DFT results

| crystal | space group | system | functional | remark | result | expt. |
|---|---|---|---|---|---|---|
| orthorhombic Cu2NiPt (110) surface | Pmm2, #25 | 6.3 Å thick layer | DFT-PBE | - | work function φ 5.19 eV | - |
| delta3-MoN | - | neutral boron interstitial (B(i)), Mo-rich limit, 32-atom supercell | DFT (LDA) | doubtful: it includes the strain energy of another functional's geometry | defect formation energy 3.20 eV | - |
| trigonal GaIn2NAs2 | P3m1, #156 | neutral antisite indium on the gallium sublattice (In(Ga)), 24-site supercell, all Δμ = 0 relative to the elemental phases | DFT (r2SCAN) | doubtful: it includes the strain energy of another functional's geometry | defect formation energy 0.55 eV | - |
| cubic Ti2Ni | Fm-3m, #225 | - | MACE-MPA-0 (machine-learned potential) | - | mean atomic volume 16.2 Å^3/atom | Ti2Ni (Fd-3m): volume = 15.11 Å³/atom (diffraction) |
| orthorhombic VTi2HfO8 | Cmmm, #65 | neutral missing oxygen atom (Va(O)) (next to 1 Hf and 2 Ti), 24 atoms/cell | DFT (LDA) | - | cell spin magnetic moment 3.913 μ_B; maximum site-projected spin moment 1.384 μ_B | - |
| wurtzite CdS | P6_3mc, #186 | - | DFT-PBEsol | - | computed bandgap energy 1.09 eV | band gap = 2.4 eV (bulk) |
| MgZn2Se3 | P3m1 | (11-20) surface, 8.1 Å film | GLLB-SC | - | computed direct band gap 3.833 eV | - |
| orthorhombic SnGe3O8 | Immm, #71 | neutral missing germanium atom (v(Ge)) (site 2 of 2), 36-site supercell, all Δμ = 0 relative to the elemental phases | DFT-PBE | doubtful: it includes the strain energy of another functional's geometry | defect formation energy 11.10 eV | - |
| monoclinic Ge3SiO8 | C2/m, #12 | substitutional aluminum impurity at the germanium site (Al(Ge)) (site 1 of 2), sublattice concentration 1/9 | DFT-PBE | doubtful: it includes the strain energy of another functional's geometry | substitution energy E_sub -2.84 eV | - |
| orthorhombic NiTiGe2 (100) surface | Pmn2_1, #31 | 7.7 Å thick layer | DFT (r2SCAN) | - | γ_surf 1.20 J/m2 | - |
| trigonal HfSSe | P3m1, #156 | at a (0001) biaxial strain of +1.5% | PBE+D3(BJ) | - | lattice parameter a 3.715 angstrom; unit-cell edge length c 5.899 angstrom | - |
| alpha-cristobalite SiO2 | - | neutral missing oxygen atom (v(O)), O-rich limit, 24-atom supercell | SevenNet-l3i5 (machine-learned potential) | - | defect formation energy 5.26 eV | - |
| GeBi2Te4 | R-3m | neutral Ge interstitial, 28-atom cell, from the pure elements | optB88-vdW | doubtful: it includes the strain energy of another functional's geometry | defect formation energy 2.03 eV | - |
| trigonal AlInSb2 | P3m1, #156 | neutral missing indium atom (v(In)) (site 1 of 3), 36 atoms/cell | DFT (r2SCAN) | doubtful: the moment doesn't fit the electron count, so bands are partly filled on this k-mesh | cell spin magnetic moment 0.554 μ_B; maximum site-projected spin moment 0.053 μ_B | - |
| GaAl4P3As2 | Imm2 | - | rSCAN | - | computed direct band gap 1.791 eV | - |
| monoclinic In2AlGa3Sb6 | Cm, #8 | - | rev-vdW-DF2 | doubtful: it includes the strain energy of another functional's geometry | formation energy from the elements 0.03 eV/atom | - |
| MnFePdSi | - | (110) film, about 8 Å thick, with Cu for the outermost Fe | RPBE | - | magnetic moment per atom 1.15 μB per atom | - |
| rhombohedral Si2GeSn | R3m, #160 | - | DFT-PBE | doubtful | D(E) averaged from about 0.2 eV below to about 0.2 eV above E_F 0.062 states/eV per atom | - |
| simple cubic Ge (001) surface | - | 13.5 Å thick layer | DFT (LDA) | - | γ_surf 0.64 J/m2 | Ge (Fd-3m): surface energy = 1.06 J/m² ({111} implied) |
| trigonal SnHf3Se8 | P-3m1, #164 | - | DFT-PBEsol | - | D(E) averaged from about 0.4 eV below to about 0.4 eV above E_F 0.184 states/eV per atom | - |
| Hg2STe | P3m1 | (11-20) surface, 6.6 Å film | DFT-PBE | - | VBM depth below vacuum 5.35 eV | - |
| rhombohedral CrCuS2 (11-20) surface | R3m, #160 | 3.5 Å thick layer | DFT-PBEsol | - | mean nearest-neighbor separation 2.216 angstrom; slab thickness d between the centres of the outermost atoms 2.157 angstrom; shortest interatomic distance 2.203 angstrom | - |
| monoclinic Al3N2As | Cm, #8 | - | DFT-PBE | - | D(E) averaged from about 0.4 eV below to about 0.4 eV above E_F 0.138 states/eV per atom | - |
| monoclinic SiGe5N8 | Pm, #6 | substitutional aluminum impurity at the germanium site (Al(Ge)) (site 5 of 5), sublattice concentration 1/10 | DFT (r2SCAN) | - | lattice parameter a 7.981 angstrom; unit cell dimension b 3.042 angstrom; unit-cell edge length c 8.003 angstrom; average bond length at the dopant site (4 nearest neighbors) 1.853 angstrom; ΔV_atom/V_atom 0.301 % | - |